Computed values

compound & symmetry & case & method & remark & result & observed \\
\hline
Cu4 S6 Si1 Sn1 & Cm & -3.6% biaxial strain in the (001) plane, other dimensions held & GW (G0W0 from PBEsol) & - & calculated energy band gap 1.0 eV & unstrained Cu2Sn0.5Si0.5S3 (alloy, Cc): band gap 1.4 eV \\
HfHgS2 & R-3m & - & DFT (r2SCAN) & doubtful: the gap is so narrow that the bands may be inverted & average electron effective mass 0.43 mₑ & - \\
Ca1 Cd1 O1 S1 & P63mc & - & hybrid DFT (HSE06) & without LO-TO splitting & maximum zone-center phonon frequency (no LO-TO splitting) 558 cm-1 & - \\
tetragonal BaPbO3 & - & - & hybrid DFT (HSE06) & - & ΔEf -1.7 eV per atom & - \\